SiSn [F-43m], +1% uniaxial strain along [111]
functional: GFN1-xTB (tight binding)
volume: 27.6 Å³/atom

h-BN [P63/mmc], +2% uniaxial strain along [0001]
functional: rev-vdW-DF2
volume: 9.1 Å³/atom
observed: unstrained BN (P63/mmc): volume = 9.04 Å³/atom (diffraction)

NaSbO₂ [#99], +2% equibiaxial strain in (110)
functional: DFT-PBEsol
remark: doubtful
volume: 15.4 Å³/atom

AgGaSeTe [#9], +2.4% equibiaxial strain in (001)
functional: MACE-MPA-0 (machine-learned potential)
volume: 29.0 Å³/atom

LiCuHgI₄ [#16]
functional: DFT-PBE
volume: 37.0 Å³/atom

Hg₄TeSe₃ [#215], +1% equibiaxial strain in (001)
functional: Stillinger-Weber (force field)
volume: 29.7 Å³/atom

rock-salt HgS
functional: revPBE
volume: 21.5 Å³/atom
observed: HgS (F-43m): volume = 25.05 Å³/atom (diffraction)

alpha-Al
functional: revPBE
volume: 16.7 Å³/atom
observed: volume = 16.41 Å³/atom (diffraction)

Ga₄AlP₅ [#8], +1% equibiaxial strain in (001)
functional: GFN1-xTB (tight binding)
volume: 22.5 Å³/atom

Nb₄AsP₃ [#8], +1% equibiaxial strain in (001)
functional: MACE-MPA-0 (machine-learned potential)
volume: 16.2 Å³/atom

Si₆C [#160], [112̄0] axis strained uniaxially by -2.25%
functional: DFT-PBEsol
volume: 16.9 Å³/atom

NbMoS₃Se [#156], +1.2% equibiaxial strain in (0001)
functional: PBE+D3(BJ)
volume: 18.9 Å³/atom